Task: estimate the DFT-PBEsol result for GeSb2Se2Te2 (I-4m2).
Answer: volume 28.4 Å³ per atom

Q: What does r2SCAN+rVV10 give for Nb2S6Sn (P-3m1)?
A: The volume is 20.7 Å³ per atom.

Q: What does PET-OMat-S (machine-learned potential) give for Co5NiTa2Ti2 (P4mm) (-2% uniaxial strain along [001])?
A: The volume is 13.2 Å³ per atom.

Task: estimate the PET-OMAD-S (machine-learned potential) result for ordered In0.5Al0.5P (P-4m2) (-1.5% biaxial strain in the (001) plane).
Answer: volume 22.5 Å³ per atom

Task: estimate the PET-MAD-S 1.6 (machine-learned potential) result for Hf3P2S3 (P-62m) (-4.5% biaxial strain in the (0001) plane).
Answer: volume 17.9 Å³ per atom

Task: estimate the PBE+D3(BJ) result for ClNbP (P3m1).
Answer: volume 18.8 Å³ per atom

Q: What does non-SCC DFTB (tight binding) give for low cristobalite (silica) (+1.5% biaxial strain in the (001) plane)?
A: The volume is 14.0 Å³ per atom.
When unstrained SiO2 (P41212) is measured, the volume is 14.40 Å³/atom (338 K, diffraction).

Q: What does DFT-PBEsol give for O6RuSr2Ti (I4/m)?
A: The volume is 11.8 Å³ per atom.

Q: What does LAK give for ordered AlP0.5Sb0.5 (R3m) (at 2 GPa)?
A: The volume is 24.7 Å³ per atom.

Q: What does DFT (LDA) give for B1 lead selenide?
A: The volume is 27.7 Å³ per atom.
In experiments on it, the volume is 28.45 Å³/atom (120 K, diffraction).

Task: estimate the DFT-PBEsol result for LaFeSi (P4/nmm) (-1% uniaxial strain along [110]).
Answer: volume 19.1 Å³ per atom

Task: estimate the DFT-PBE result for N3NbZr2 (I4/mmm) (+1% uniaxial strain along [001]).
Answer: volume 11.8 Å³ per atom

Q: What does PET-OMat-S (machine-learned potential) give for Co5Ni2SiGe3 (P-6m2) (at 6 GPa)?
A: The volume is 11.7 Å³ per atom.

Task: estimate the PET-OMat-S (machine-learned potential) result for CuRh (Pm-3m).
Answer: volume 13.1 Å³ per atom

Task: estimate the SevenNet-0+D3(BJ) (machine-learned potential) result for P-gold(I) bromide (+1.6% biaxial strain in the (001) plane).
Answer: volume 27.6 Å³ per atom
Experiment gives unstrained AuBr (P42/ncm) a volume of 28.02 Å³/atom (diffraction).

Q: What does MACE-MPA-0 (machine-learned potential) give for NNbTa (P3m1)?
A: The volume is 13.4 Å³ per atom.